Compound, Symmetry, Case, Theory, Remark, Result, lab value
pyrochlore La2Zr2O7, -, +4.5% uniaxial deformation along [001], HSE, -, calculated band gap 5.4 eV, -
cubic perovskite SrRuO3, -, -, DFT-LDA, doubtful, density of states within about 0.2 eV of the Fermi level 0.733 states/eV per atom; largest spin moment on one atom 0.785 μB, "SrRuO3 (Pnma): ordered moment 1.4 μB (for Ru, neutron powder diffraction)"
tetragonal SnS2, "I-42d, No. 122", -, LAK, -, calculated smallest direct gap 2.351 eV, "SnS2 (CdI2 type, P-3m1): smallest direct gap 2.88 eV (single crystal, forbidden direct transitions, optical absorption)"
tetragonal SrSbP, "P4/nmm, No. 129", "(001) in-plane biaxial strain of +2.4%, no out-of-plane cell relaxation", r²SCAN, "doubtful: the k-mesh, or the interpolation on it, may be too coarse", density of states within about 0.2 eV of the Fermi level 0.106 states/eV per atom, -
In3AlP2As2, Cm, -, GGA-PBEsol, -, volume 25 Å³/atom, -
MgSnN2, P3m1, -0.8% biaxial strain in the (11-20) plane, GGA-PBE, -, lattice constant a 3.437 Å; lattice constant c 5.551 Å; density 4.966 g/cm³; mean distance to the nearest neighbour 2.059 Å; shortest distance from N to its first shell of neighbours 2.008 Å; longest distance from N to its first shell of neighbours 2.155 Å, -
orthorhombic ordered PbZr0.5Ti0.5O3, "Imm2, No. 44", -, PBEsol+U, -, mean electron mass 0.34 m_e, -
orthorhombic ordered W0.6Mo0.4, "Fmmm, No. 69", "(100) in-plane biaxial strain of -3.6%, no out-of-plane cell relaxation", EAM (force field), -, "energy relative to the unstrained cell 94.42 meV/atom; mean in-plane stress, positive in tension -28.11 GPa", -